formula  symmetry  system  method  result  lab value
V3Se4  C2/m  spins alternating (010) planes  vdW-DF-cx  electronic density of states near the Fermi level (within about 0.4 eV) 0.575 states/eV per atom; largest on-site spin moment 1.827 μ_B  -
NbRu₃Al₂  Cmmm  uniaxially strained by +1.2% along [001]  MACE-MPA-0 (machine-learned potential)  E_strain 2.141 meV per atom; uniaxial normal stress (compression negative) 3.871 GPa  -
gamma-HMnO2  P21/c  at 4 GPa  r²SCAN  mean atomic volume 8 Å³/atom  HMnO2 (P21/c) at ambient pressure: volume = 8.45 Å³/atom (diffraction)
ordered Sn₀.₁₈₇₅Si₀.₃₁₂₅Ge₀.₅  Cm  ordered Cm structure with 50% unlike-atom pairs  PET-OMat-S (machine-learned potential)  Hill shear modulus 39.57 GPa; VRH Young's modulus 96.99 GPa; Hill-averaged Poisson ratio 0.225; theoretical Vickers hardness (H_v, empirical model) 5.976 GPa; speed of sound (longitudinal, polycrystalline) 4.958 km/s; transverse wave speed c_T in a polycrystalline solid 2.952 km/s  -
Ba₈As₄OH₂  I4/mmm  uniaxially strained by -0.5% along [001]  GGA-PBEsol  E_strain 0.176 meV per atom; uniaxial normal stress (compression negative) -0.383 GPa  -
BiSb3SeTe5  Cm  -3% biaxial strain in the (100) plane  PBE+D3  E_strain 13.83 meV per atom; average in-plane stress (σ_xx + σ_yy)/2 (tensile > 0) -2.324 GPa  -
CuInSn₂  P3̄m1  -  WC  electronic density of states near the Fermi level (within about 0.2 eV) 0.366 states/eV per atom; average Fermi velocity 9.101 10⁵ m/s  -
MgZnO2  C2  -0.75% uniaxial strain along [010]  MACE-MPA-0 (machine-learned potential)  mean atomic volume 12 Å³/atom  -
ordered Hf₀.₅Ti₀.₅SSe  -  two-dimensional structure, strained +1.6% along both in-plane axes  GGA-PBEsol  valence band maximum below the vacuum level 5.5 eV  -
WReSe₄  P6̄m2  -  rev-vdW-DF2  ΔE_f -0.3 eV per atom  -
MgGe₂HfO₅  P3m1  -  r2SCAN+rVV10  ΔE_f -2.1 eV per atom  -
Ti3NbCo12  Cmmm  -  TPSS  mean atomic volume 11 Å³/atom  -